Computed values

| Compound | Space group | Functional | Remark | Result | experiment |
|---|---|---|---|---|---|
| half-Heusler IrZrSb | - | r2SCAN | - | bulk modulus 162 GPa | - |
| Ca3SbP | Pm-3m | AFQMC on cohesion (with the RPA's size correction) | - | cohesive energy by AFQMC 3.425 eV per atom; share of the cohesive energy that comes from correlation 39 % | - |
| In4Bi3P | P-43m | r²SCAN+rVV10 | - | density 6.75 g/cm³; energy above competing phases 52 meV/atom; cohesive energy 2.79 eV/atom; states at Fermi level 0.01 per eV per atom | - |
| Rh2AgS4 | Fd-3m | r2SCAN | - | volume 18 Å³/atom | - |
| NaPrTe2 | R-3m | r²SCAN+rVV10 | - | volume 33 Å³/atom | NaPrTe2 (Fd-3m): volume 33.19 Å³/atom (diffraction) |
| Cr2MoV8 | C2/m | r2SCAN | - | volume 13 Å³/atom | - |
| B2 HfCo | Pm-3m | PBEsol+DMFT at 600 K with a fixed double counting | - | magnetic ions' share of the states at the poorer edge of the gap by DMFT, taken as 0 if there is no gap or a wide band sets it 0.00 %; mean lasting moment of the Co atoms by DMFT 0.49 μB | - |
| C6N4 | P21/c | r²SCAN+D4 | - | volume 15 Å³/atom | - |
| CoTmBr | P-3m1 | r²SCAN+rVV10 | 4f moments left out | net moment of a free layer 17.2 μB per nm² | - |
| BiAgLi2 | F-43m | r²SCAN+rVV10 | - | magnetic moment 0.0 μB/atom | - |
| half-Heusler CuMgSb | - | r2SCAN | - | density 5.88 g/cm³; energy above competing phases -50 meV/atom; cohesive energy 3.05 eV/atom; states at Fermi level 0.11 per eV per atom | - |
| (102)-oriented AlCu3 surface | Pmmn | r2SCAN | - | work function 4.8 eV | - |
| chalcopyrite InLiSe2 | I-42d | r2SCAN | - | volume 26 Å³/atom | - |
| In5Se6 | C2/m | r²SCAN+rVV10 | - | volume 25 Å³/atom | - |
| Ga3Sr6O | Cmc21 | r2SCAN | - | volume 35 Å³/atom | - |
| W2BaO6 | C2/m | r2SCAN | - | magnetic moment 0.0 μB/atom | - |
| DyTlS2 | R-3m | r²SCAN+rVV10 | - | density 6.97 g/cm³; energy above competing phases -37 meV/atom | - |
| (110)-oriented Rh4Ca3Ge13 surface | Pm-3n | r2SCAN | - | surface energy 0.9 J/m2 | - |
| (10-11)-oriented Pt2CaB surface | P6222 | r2SCAN | - | surface energy 1.4 J/m2 | - |
| ReNbTa2 | Fm-3m | r2SCAN | - | bulk modulus 243 GPa | - |
| Ca2BiO2(AsO4) | Cmc21 | r²SCANh | - | magnetic moment 0.0 μB/atom | - |
| MnTi3V2P6O24 | R3 | r²SCAN+U | the magnetic order is undecided | largest atomic moment 4.13 μB; magnetisation 0.03 T; lead of parallel spins over the best other order -10 meV per magnetic atom | - |
| melilite CoSr2Ge2O7 | - | r2SCAN | - | magnetic moment 0.0 μB/atom | saturation moment per atom 0.285 μB (in a saturating field, in the basal plane, 1.4 K, pulsed-field magnetization) |
| ReTi2 | I4/mmm | PBEsol | - | formation energy -0.3 eV/atom | - |